First-principles data

tetragonal CdAg2I4 (101) surface [I-42m], 5.7 Å film by HISS (remark: doubtful: it includes the strain energy of another functional's geometry) → surface formation energy 0.1 J/m2
Ni2InGa2, (10-10) film, about 11 Å thick (on the ordered crystal's own axes), with Pb for the outermost Ga by DFT (LDA) → WF 4.4 eV
monoclinic Al4GaPAs4 (010) surface [Cm], 8.0 Å film by DFT-r2SCAN → conduction band minimum below the vacuum level 4.1 eV
hexagonal NiPdCo2 (11-20) surface [P-6m2], 3.8 Å film by vdW-DF2 → magnetic moment 1.2 μB/atom
tetragonal U2N2Te [I4/mmm], O substituting for N, 1 in 10 by SOGGA → N(E) within ~0.4 eV of EF 1.627 states/eV per atom, spin polarization ratio near the Fermi energy 87.44 %, M_tot per cell 20.95 μB, max. atomic spin moment ms 2.029 μB
triclinic Ni6Ir2Mn [P-1] by DFT-HSE06 (remark: not the ground state) → N(E) within ~0.2 eV of EF 0.359 states/eV per atom, spin polarization ratio near the Fermi energy -19.27 %, max. atomic spin moment ms 3.951 μB
CaPd2Sn [Pna21], (100) surface, 7.5 Å film by DFT-r2SCAN → calculated electronic band gap 0.0 eV
monoclinic BeP2 [C2/c], vanadium substituting for P (site 1 of 5), 1 in 16 by rMGGAC → M_tot per cell 4 μB, max. atomic spin moment ms 2.806 μB
orthorhombic Zn5Pt5La2 [Pmmm], neutral Pt vacancy defect (next to 4 Pt and 4 Zn), 24-atom cell by DFT-r2SCAN → mean outward NN displacement Δr around the defect -0.033 angstrom, max. displacement of host atoms 0.065 angstrom
WMoS2Te2 [P-3m1], Br substituting for Te (site 2 of 2), 6.25% Br by rVV10 → calculated HOMO-LUMO gap 0.000 eV
Cd2GeSiP4 [I-4], Sn substituting for P, 1 in 20 by DFT (LDA) (remark: doubtful: it includes the strain energy of another functional's geometry) → substitution energy 1.7 eV
trigonal ZnCd5S2Se4 (10-10) surface [P31m], 18.9 Å film by Stillinger-Weber (force field) → surface formation energy 0.9 J/m2
tetragonal Cu2PdSc2 [P4/mbm] by DFT-r2SCAN → N(E) within ~0.2 eV of EF 0.761 states/eV per atom
orthorhombic ordered In0.4Al0.6Sb [Imm2] by DFT-PBEsol → calculated minimum direct band gap 0.598 eV
In4Al2NP5 [Pm], neutral Al-on-P antisite (site 1 of 5), 24-atom cell, from the pure elements by vdW-DF3-opt1 (remark: doubtful: it includes the strain energy of another functional's geometry) → formation energy 3.1 eV
α-NiS [P63/mmc], P substituting for S, under -1.5% of biaxial strain in the (0001) plane, 5.56% P by DFT (LDA) → N(E) within ~0.4 eV of EF 0.650 states/eV per atom
BeHgZn2S4 [R3m], (11-20) surface, 9.4 Å film by DFT-r2SCAN → ionisation energy 6.0 eV
MgHf4In5 [P4/mmm], (101) surface, 6.1 Å film by DFT-r2SCAN → mean distance to the closest neighbouring atom 3.004 angstrom, slab thickness between the outermost nuclei 6.680 angstrom, shortest interatomic distance 2.971 angstrom
cubic Mn3Ge [Pm-3n] by PET-OMat-S (machine-learned potential) → K0 157 GPa [experiment: Mn3Ge (hexagonal kagome, antiferromagnetic, P63/mmc): bulk modulus = 65.9 GPa (single crystal, 300 K, resonant ultrasound spectroscopy)]
ZrNiAl-type RuScSi, Sn substituting for Si (9-fold site), 1 in 9 by HSE03 → N(E) within ~0.4 eV of EF 0.177 states/eV per atom
monoclinic PtSnO4 [P2/m], neutral Sn vacancy defect, 24-atom cell by SOGGA (remark: doubtful: the moment doesn't fit the electron count, so bands are partly filled on this k-mesh) → M_tot per cell 2.853 μB, max. atomic spin moment ms 0.295 μB
monoclinic Zr2Y3CaN6 [C2/m] by HSE03 → N(E) within ~0.4 eV of EF 0.131 states/eV per atom
tetragonal Ni5Pt4Mn [P4/m] by EV93 → magnetic moment 0.9 μB/atom
monoclinic ordered Sb2S0.5Te2.5 [Cm] by HLE17 → calculated minimum direct band gap 0.436 eV